First-principles data

Hf<sub>5</sub>C<sub>2</sub>N<sub>3</sub> (space group I4/mmm, No. 139) was studied in PET-MAD-S 1.6 (machine-learned potential) (remark: without LO-TO splitting), where its highest phonon wavenumber at q = 0 (without LO–TO splitting) equals 557 cm^-1. the Ni<sub>2</sub>GeSi (0 1 0) surface (space group Pmn2<sub>1</sub>, No. 31) (10.7 Å film) was studied in PBE, where its near-Fermi-level density of states (DOS, window half-width ≈ 0.2 eV) equals 0.455 states/eV per atom. MgCd3Se2Te2 (space group P3m1) was studied in SevenNet-0 (machine-learned potential), where its K<sub>0</sub> equals 38 GPa. Within LDA, a neutral Al vacancy (VAl) (site 3 of 5) in Al<sub>5</sub>P<sub>4</sub>As (space group R3m, No. 160) (30-atom cell) (remark: doubtful: the moment doesn't fit the electron count, so bands are partly filled on this k-mesh) is found to have a cell spin magnetic moment of 1.667 μ_B and a largest local spin magnetic moment μ<sub>spin</sub> of 0.418 μ_B. Within LDA, a substitutional P impurity at the In site (PIn) in InGaO<sub>3</sub> (space group R3c, No. 161) (1 in 8) is found to have a length of lattice vector a of 5.223 angstrom, a c-axis length of 13.67 angstrom, an average distance from the dopant site to its 6 nearest neighbors of 2.061 angstrom and a per-atom volume change ΔV/V<sub>0</sub> of 0.194 %. Within r2SCAN, a (100) film of PdSi (about 11 Å thick, with Ge for the outermost Si) is found to have a near-Fermi-level density of states (DOS, window half-width ≈ 0.2 eV) of 0.463 states/eV per atom. Pt4Al2P3I3 (space group P3m1) was studied in PBEsol, where its atomic volume equals 20 Å3/atom. Within HSE06@PBE, a neutral Se vacancy (VSe) (site 4 of 4) in MoSSe (space group P3m1, No. 156) (36-atom cell) is found to have a theoretical largest energy gap near the Fermi level of 0.747 eV and a theoretical energy separation between the highest filled and lowest empty states of 0.747 eV. Experimentally, MoSSe (P3m1) has a band gap of 1.96 eV (film, 1 layer, 13 K, scanning tunnelling spectroscopy). Nb2RuWO8 (space group P-1) was studied in PBE, where its near-Fermi-level density of states (DOS, window half-width ≈ 0.4 eV) equals 0.711 states/eV per atom. Be<sub>5</sub>CdO<sub>6</sub> (space group Cm, No. 8) was studied in HSE06@PBE, where its theoretical energy gap equals 4.2 eV. A (11-20) film of MgZnO<sub>2</sub> (about 8 Å thick ({110} on the underlying cubic axes), with Hg for the outermost Zn) was studied in PBE, where its theoretical energy gap equals 1.7 eV. Within PBE+D3(BJ), a sheet of HfSn<sub>2</sub>SSe<sub>5</sub> (space group Cm, No. 8) (2 layers) is found to have an average distance from each atom to its closest neighbor of 2.644 angstrom, a thickness d from the bottommost to the topmost atom of 9.456 angstrom and an average interlayer spacing of 6.078 angstrom.